Simulation summary

When S substituting for As (next to 3 As and 1 Fe) in FeAs4 (space group C2/m) (1 in 24) is calculated with r²SCAN, the unit-cell edge length a is 10.26 Å, the b lattice parameter is 3.763 Å, the unit-cell parameter c is 4.953 Å, the average distance from the dopant site to its 4 nearest neighbors is 2.447 Å and the relative variation of the volume per atom is -0.127 %.
We ran r2SCAN+D3(BJ) on AsSeCl (space group C2/m, monoclinic) and found that its formation energy per atom is -0.43 eV per atom.
We ran PET-OMAD-S (machine-learned potential) on PtAuBi2 (space group R-3m, rhombohedral) (remark: doubtful: it relaxed to a cell whose proportions differ from the given one's by over 8%) and found that its stiffness matrix element C44 is 30.82 GPa, its ν_VRH is 0.419, its longitudinal sound speed in the polycrystalline material is 2.560 km s⁻¹, its polycrystalline shear wave velocity is 0.956 km s⁻¹ and its θ_D from the mean sound velocity is 112.2 K.
We ran HSE06+D3(BJ) on phosphorus incorporated on the tellurium sublattice (site 1 of 4) in In7GaTe4Se4 (space group Pm, monoclinic) (1 of 8 replaced) (remark: doubtful: it includes the strain energy of another functional's geometry) and found that its ΔE_sub is 1.42 eV.
When the neutral yttrium vacancy (8-fold site) in Y5Sb3 (space group P6_3/mcm, hexagonal) (32-atom supercell) is calculated with r²SCAN, the mean outward relaxation of the nearest neighbours around the defect is -0.037 Å and the greatest distance moved by any host atom is 0.204 Å.
When a neutral rhodium antisite on the zinc site (site 3 of 3) in ZrRh3Zn2 (space group P-3m1, trigonal) (36 atoms per supercell, pure elements as reference) is calculated with HSE (remark: doubtful: it includes the strain energy of another functional's geometry), the defect formation energy is 2.14 eV.
We ran optB88-vdW on cobalt incorporated on the rhodium sublattice in Ca2Rh3Pt (space group R-3m, rhombohedral) (1 of 12 replaced) and found that its density of states N(E) averaged over approximately E_F ± 0.4 eV is 0.841 states/eV per atom, its degree of spin polarisation around E_F is -14.89 %, its total magnetic moment per cell is 1.906 μB and its maximum atom-resolved spin moment is 1.426 μB.
When a (110) slab of Mg3Au4Zn (space group P4/mmm, tetragonal) (9.2-Å-thick slab) is calculated with r2SCAN+SOC, the electron work function is 4.28 eV.
We ran HSE on LiBa2CuP2 (space group P-6m2, hexagonal) and found that its computed band gap is 1.09 eV.
When the (001) surface of TaPd3 (space group P21/m) (9.0 Å film) is calculated with TM (remark: doubtful: it includes the strain energy of another functional's geometry), the E_surf is 2.33 J/m^2.
When a (100) slab of CdSe (space group P4_2/mnm, tetragonal) (11.1-Å-thick slab) is calculated with HSE, the electron affinity is 4.24 eV. Experimentally, CdSe (P63mc) has an electron affinity of 4.87 eV (photoemission ionisation energy minus band gap).
When IrNi6Ag5 (space group Immm, orthorhombic) is calculated with PET-OMat-S (machine-learned potential), the θ_D from the mean sound velocity is 300.0 K.
We ran DFT-LDA on a (100) slab of CoCuAl (space group P2_1/m, monoclinic) (3.8-Å-thick slab) (remark: doubtful: it includes the strain energy of another functional's geometry) and found that its E_surf is 2.31 J/m^2.
We ran GGA-PBEsol on CoPtZn2 (space group Fm-3m, cubic) (remark: doubtful) and found that its density of states N(E) averaged over approximately E_F ± 0.4 eV is 0.707 states/eV per atom.
We ran PET-OMat-S (machine-learned potential) on Ta8Pt (space group I4/mmm) and found that its Voigt–Reuss–Hill shear modulus is 57.50 GPa, its Young's modulus (Voigt–Reuss–Hill average) is 157.4 GPa, its stiffness matrix element C11 is 272.3 GPa, its stiffness matrix element C12 is 158.4 GPa, its stiffness matrix element C13 is 170.5 GPa and its stiffness matrix element C33 is 255.8 GPa.
We ran HSE on the (100) surface of HgZn2S3 (space group Imm2) (7.8 Å film) and found that its electron affinity is 3.86 eV.